{"formula": "LuSI", "sg": "Pmmn", "xc": "HSE06+D3", "atomic volume [A^3/atom]": 30.7}
{"formula": "Y2InGe2", "sg": "P4/mbm", "xc": "r²SCAN, from the optical spectrum", "intraband plasma energy ħω_p [eV]": 3.63}
{"formula": "(H3O)H2OF", "sg": "C2/m", "xc": "r²SCAN+rVV10", "atomic volume [A^3/atom]": 7.4}
{"formula": "SrSnS2", "sg": "P31", "xc": "r²SCAN+rVV10", "computed bandgap energy [eV]": 1.33}
{"formula": "CaBe2Ge2-type NdNi2As2", "xc": "PBEsol, at 300 K with vibrations", "V(300 K) from PBEsol including phonons [A^3/atom]": 16.32, "experimental value": "volume = 16.15 Å³/atom (diffraction)"}
{"formula": "NbCl4", "sg": "C2/m", "xc": "r²SCAN+rVV10", "total magnetic moment per atom [μB per atom]": 0.00}
{"formula": "Lu3Al2F15", "sg": "R-3c", "xc": "r2SCAN", "optical dielectric constant": 2.00, "lowest optical phonon frequency at Γ [1/cm]": 39, "highest phonon frequency at Γ with the non-analytical term correction [1/cm]": 713}
{"formula": "Ti2In5", "sg": "P4/mbm", "xc": "r2SCAN", "maximum magnetic moment on an individual atom [μ_B]": 0.82, "spontaneous magnetization [T]": 0.00, "abs(P(E_F)) [%]": 0.0, "energetic preference for ferromagnetism over the lowest-lying alternative ordering [meV per magnetic atom]": -16}